DFT results

| Compound | Space group | System | Method | Remark | Result | lab value |
|---|---|---|---|---|---|---|
| HfTi2C3 | Immm | - | DFT-HSE06 | - | E_form -0.98 eV per atom | - |
| Al6NP5 | Pmm2 | - | GFN1-xTB (tight binding) | without LO-TO splitting | highest-frequency Γ mode without LO–TO splitting 464 1/cm | - |
| SnSrO3 | R-3 | - | r2SCAN+D3(BJ)-ATM | - | cell volume per atom 14.6 Å³/atom | SnSrO3 (Pnma): volume 13.13 Å³/atom (diffraction) |
| Rb3CsSe2 | P-4m2 | - | DFT-r2SCAN | - | E_form -1.26 eV per atom | - |
| COTe | R3m | - | HSE06+D3 | - | min. optical phonon freq. at Γ (imag. as negative) 69.10 1/cm | - |
| GaCo2Mg3 | P4/mmm | - | SevenNet-l3i5 (machine-learned potential) | - | polycrystalline shear modulus in the Voigt-Reuss-Hill approximation 20.90 GPa; E_VRH 56.57 GPa; elastic modulus C11 80.83 GPa; elastic modulus C12 68.28 GPa; elastic modulus C13 57.19 GPa; elastic modulus C33 65.58 GPa | - |
| Zn2Cd2Se3Te | Pm | under +4.5% shear between [001] and [010] | DFT-PBEsol | without LO-TO splitting | highest-frequency Γ mode without LO–TO splitting 209 1/cm | - |
| Mn3Mo | Immm | -2.4% biaxial strain in the (001) plane | DFT-PBEsol | - | min. optical phonon freq. at Γ (imag. as negative) 131.9 1/cm | - |